[r²SCAN] ordered TiSi0.5Sn0.5 [I-4m2, No. 119] (remark: without LO-TO splitting): highest Γ-point phonon frequency = 302 1/cm
[BLYP] NbRu [Pmmn, No. 59]: calculated band gap = 0.00 eV
[HSE06] Os3As2 [P-3m1, No. 164], +1.5% shear strain between [0001] and [11-20] (remark: without LO-TO splitting): highest Γ-point phonon frequency = 291 1/cm
[WC] NiAs-type MgSe: calculated band gap = 2.31 eV; vs expt.: MgSe (zincblende, F-43m): band gap = 4.0 eV
[r²SCAN] Sc2Y [I4/mmm]: volumetric mass density = 3.580 g cm⁻³, mean nearest-neighbour distance = 3.304 angstrom, lattice parameter a = 3.441 angstrom, cell parameter along the c axis = 14.01 angstrom, avg. NN distance at the Sc site (12 neighbors) = 3.373 angstrom
[PET-OMat-S (machine-learned potential)] NiAlPSe [R3m, No. 160] (remark: without LO-TO splitting): highest Γ-point phonon frequency = 432 1/cm
[AM05] Ga4AlP3As2 [R3m], +1.5% biaxial strain in the (10-10) plane: calculated band gap = 1.01 eV
[r²SCAN] KIO3 [R3c]: lattice parameter a = 6.292 angstrom, cell parameter along the c axis = 15.55 angstrom, volumetric mass density = 3.998 g cm⁻³, mean nearest-neighbour distance = 2.018 angstrom; vs expt.: KIO3 (P1): density = 3.97 g/cm³ (291 K)
[HSE06] La2YGa [P4/mmm]: calculated band gap = 0.00 eV
[PBEsol] TiPtAg [P4/nmm]: D(E) averaged from about 0.2 eV below to about 0.2 eV above EF = 0.437 states/eV per atom, Hill shear modulus = 52.02 GPa, VRH Young's modulus = 141.3 GPa, c11 = 202.3 GPa, c12 = 183.2 GPa, c13 = 115.5 GPa
[PBEsol] CuMn2As2O8 [P-1, No. 2]: Debye temperature derived from elastic moduli = 346.6 K
[HSE06] YGe2TaO8 [I-4m2]: electron effective mass m* = 1.67 m_0
[r2SCAN+D3(BJ)-ATM] Sr2HfSnO6 [C2/m, No. 12], on the lattice of Sr2TiSnO6 (remark: without LO-TO splitting): highest Γ-point phonon frequency = 883 1/cm
[PET-OMat-S (machine-learned potential)] Ti4AuInN2 [P-6m2, No. 187]: mean atomic volume = 14.1 Å³ per atom
[r²SCAN] TiNbGeC [P-6m2, No. 187]: basal-plane resistivity due to electron-phonon scattering at room temperature = 35.94 uOhm cm, phonon resistivity ρph parallel to c at room temperature = 64.75 uOhm cm, EPC constant λ = 0.809, mean free path of electrons at room temperature = 3.079 nm
[HSE06] Cr4Ru [I4/m, No. 87], -1% biaxial strain in the (001) plane: calculated band gap = 0.00 eV
[PBEsol] GaAl3BAs5 [R3m] (remark: without LO-TO splitting): highest Γ-point phonon frequency = 628 1/cm
[r²SCAN] NbRhCo2Ni2 [Imm2, No. 44]: volumetric mass density = 9.772 g cm⁻³, mean nearest-neighbour distance = 2.453 angstrom, lattice parameter a = 4.611 angstrom, lattice constant b = 4.738 angstrom, cell parameter along the c axis = 6.706 angstrom, mean separation ⟨d⟩ between nickel and its 6 closest neighbors = 2.359 angstrom
[rev-vdW-DF2] ScRhTe [F-43m, No. 216], +1.5% biaxial strain in the (001) plane: E(ε) − E(0) = 4.883 meV per atom, average in-plane stress (tensile positive) = 2.448 GPa
[PBEsol] chalcopyrite LiGaTe2 [I-42d]: lattice parameter a = 6.319 angstrom, cell parameter along the c axis = 11.76 angstrom, volumetric mass density = 4.693 g cm⁻³, mean nearest-neighbour distance = 2.649 angstrom, mean separation ⟨d⟩ between lithium and its 4 closest neighbors = 2.728 angstrom; vs expt.: a = 6.338, c = 11.701 Å (chalcopyrite, 300 K, powder XRD)
[r²SCAN] TlScF6 [R-3, No. 148], +3.6% uniaxial strain along [0001], other dimensions held: min. optical phonon freq. at Γ (imag. as negative) = 95.88 1/cm, direction-averaged optical dielectric constant = 2.414, long-wavelength index of refraction (isotropic average) = 1.554, optical birefringence (extraordinary minus ordinary) = 0.049
[PBEsol] Zr3AgAl3Si2 [P-62m]: volumetric mass density = 5.620 g cm⁻³, mean nearest-neighbour distance = 2.637 angstrom, lattice parameter a = 6.828 angstrom, cell parameter along the c axis = 3.796 angstrom, avg. NN distance at the Ag site (9 neighbors) = 2.659 angstrom
[PBEsol] RbNa2H3 [Immm, No. 71], -0.75% uniaxial strain along [001]: E(ε) − E(0) = 0.102 meV per atom, uniaxial normal stress (compression negative) = -0.244 GPa
[PET-MAD-S 1.6 (machine-learned potential)] KTlSr2Br6 [R3, No. 146]: mean atomic volume = 39.2 Å³ per atom